Calculated properties

Within PBEsol, h-BN in P63/mmc (+2% biaxial strain in the (0001) plane) is found to have a theoretical direct band gap of 3.325 eV. When BN (hexagonal (h-BN), P63/mmc) is measured, the smallest direct gap is 6.4 eV (film, 300 K, photocurrent spectroscopy).

trigonal CoZnO<sub>2</sub> in P3m1 (-2% (0001) biaxial strain) was studied in LDA (remark: not the ground state), where its strain component in the direction normal to (0001) equals 2.177 %.

GaAlP2 in P3m1 was studied in MS2, where its electron effective mass m* equals 0.29 mₑ.

orthorhombic ordered Mg<sub>0.4</sub>Zn<sub>0.6</sub>O in Imm2 (-1.5% (010) biaxial strain) was studied in SevenNet-0 (machine-learned potential), where its volume equals 12.2 Å³ per atom.